1. hexagonal Ni2AgCu2In intermetallic [P-6m2, hexagonal]: DFT (r2SCAN) volume 14 A^3/atom
2. Rb2SbSeCl5 [I4mm]: DFT (PBEsol) ΔH_f -1.2 eV atom⁻¹
3. trigonal Au5Cu4Bi intermetallic [P3m1, trigonal]: PET-OMAD-S (machine-learned potential) frequency of the lowest Γ-point optical mode (negative values denote imaginary frequencies) 33.82 cm^-1
4. hexagonal tantalum vanadium silicide TaVSi [P-62m, hexagonal]: PET-OMat-S (machine-learned potential) (remark: without LO-TO splitting) highest Γ-point phonon frequency 470 cm^-1
5. hexagonal zirconium disulphide [P63mc, hexagonal], (0001) biaxial strain, ε = +1%: HSE06+D3 computed band-gap energy 2.0 eV [measured: unstrained ZrS2 (1T octahedral layered, P-3m1): band gap = 1.68 eV]
6. orthorhombic GePt3Si2Ti3 [Imm2, orthorhombic]: SevenNet-0 (machine-learned potential) K_0 153 GPa
7. triclinic AgGaOS [P1, triclinic], ordered, space group P1, 60% unlike pairs: evGW@r²SCAN (remark: doubtful: a label or description may not fit the structure that was computed) threshold energy for strong absorption (10 per micrometer) 3.948 eV, reflectance (589 nm) 15.98 %, real part of the complex refractive index at 589 nm 2.332, k at 589 nm 0.000, real part of the complex refractive index at 193 nm 2.482, k at 193 nm 1.046
8. 1T-palladium diselenide [P-3m1, trigonal]: HSE12s density of states N(E) averaged over approximately E_F ± 0.2 eV 0.296 states/eV per atom, mean Fermi speed 4.960 10⁵ m/s
9. hexagonal chromium molybdenum carbide CrMoC2 [P-6m2, hexagonal]: DFT (PBEsol) K_0 365 GPa
10. monoclinic C5FeO5 [C2/c, monoclinic], P = 3 GPa: TASK electron band mass 3.73 m0
11. hexagonal B3Ga2N6Sc [P-62m, hexagonal], at the lattice parameters of Ga2AlB3N6: SOGGA (remark: doubtful) electron band mass 1.30 m0
12. Hg3Zn4Te7 [Cm]: DFT (PBEsol) (remark: without LO-TO splitting) highest Γ-point phonon frequency 184 cm^-1
13. orthorhombic nickel boride Ni3B2 [Immm, orthorhombic]: DFT (r2SCAN) volume 8 A^3/atom
14. trigonal indium tin chromium chloride InSnCrCl6 [P3, trigonal], +1.5% shear deformation between [1-100] and [11-20]: r²SCAN+rVV10 net magnetization 0.3 μB per atom
15. Cu2Sn2Te3 [P21/c], at 2 GPa: DFT (r2SCAN) density of states N(E) averaged over approximately E_F ± 0.4 eV 0.274 states/eV per atom
16. hexagonal Fe3Ge: DFT (r2SCAN) net magnetization 1.9 μB per atom [measured: saturation moment per atom = 1.637 μB (hexagonal DO19, 5 K, VSM magnetometry)]
17. trigonal CuPdAu7 intermetallic [P-31m, trigonal]: DFT (r2SCAN) volume 17 A^3/atom
18. tetragonal Li2SiTe4Zn [I-4, tetragonal]: TASK harmonic mean of the directional hole effective masses 0.445 m0
19. rhombohedral cesium indium bismuth iodide Cs2InBiI6 [R3, rhombohedral], at the lattice parameters of Rb2InBiI6: HSE12s computed band-gap energy 1.0 eV
20. Ba3Cu6SiGe2 [C2/m], +1.5% biaxial strain in the (001) plane: DFT (PBEsol) (remark: doubtful) strain energy 5.574 meV/atom
21. GeSb2Te4 [I-4m2]: DFT (r2SCAN) volumetric mass density 6.165 g cm⁻³, mean nearest-neighbour distance 3.009 Å, unit cell dimension a 6.080 Å, cell length c 12.04 Å, mean distance between the Te site and its first-shell neighbors 3.035 Å [measured: GeSb2Te4 (stable, layered, R-3m): density = 6.467 g/cm³ (calculated from lattice parameters)]
22. monoclinic C16H8Br2P2O2 [P21/c, monoclinic]: rVV10 (remark: doubtful: the cells may differ in a second way, such as a distortion that only some of them made, so their differences needn't come from the stated change) K_0 16 GPa
23. ilmenite NiTiO3 [R-3], +2% uniaxial strain along [0001]: PBEsol+DMFT largest lasting magnetic moment of any d shell in the paramagnetic regime 1.860 Bohr magnetons, maximum instantaneous local moment of a d shell 1.901 Bohr magnetons
24. monoclinic NbTaTe8VW [Cm, monoclinic], (100) biaxial strain, ε = +3%: DFT (LDA) (remark: doubtful) net magnetization 0.1 μB per atom